Computed values

When MoBe4C3 (molybdenum beryllium carbide) in R-3m is calculated with r2SCAN, the formation energy is -0.3 eV per atom. When Cl4SW in P-1 is calculated with r2SCAN+D4, the formation energy is -1.0 eV per atom. We ran r2SCAN+rVV10 on TlTe (thallium telluride) in P-3m1 and found that its formation energy is -0.1 eV per atom. In the lab, TlTe (I4/mcm) shows a formation enthalpy of -45 kJ/mol (at 298 K, by electromotive force measurements). We ran r2SCAN+U on NiVO3 in P-1 and found that its formation energy is -2.0 eV per atom. When Ca3Mg2Au2P4 (calcium magnesium gold phosphide) in P-3m1 is calculated with r2SCAN+rVV10, the formation energy is -1.1 eV per atom. We ran r2SCAN on MgRh3Al2 intermetallic in P-3m1 and found that its formation energy is -1.0 eV per atom. We ran r2SCAN+rVV10 on RaTeI in P4bm and found that its formation energy is -1.7 eV per atom. We ran r2SCAN+rVV10 on Na2Ti2As2N in I4/mmm and found that its formation energy is -1.1 eV per atom. We ran r2SCAN on SrTiN2 (strontium titanium nitride) in P4/nmm and found that its formation energy is -1.6 eV per atom. We ran r2SCAN on Mg2Be2P2S in R-3m and found that its formation energy is -0.9 eV per atom. When MgBe2F6 (magnesium beryllium fluoride) in C2 is calculated with r2SCAN, the formation energy is -3.5 eV per atom. When Li2YbTl intermetallic in Fm-3m is calculated with r2SCAN, the formation energy is -0.3 eV per atom. We ran HSE06 on NaBeAs (sodium beryllium arsenide) in P6_3/mmc and found that its formation energy is -0.5 eV per atom. When Na3VO4 (sodium vanadium oxide) in P-42_1c is calculated with r2SCAN, the formation energy is -2.3 eV per atom. In the lab, Na3VO4 (phase not stated) shows a formation enthalpy of -420 kcal/mol (298 K). When ZrIrH6 in F-43m is calculated with r2SCAN, the formation energy is -0.3 eV per atom. We ran r2SCAN on Sr19V12O49 in P3 (no spin) and found that its formation energy is -3.1 eV per atom.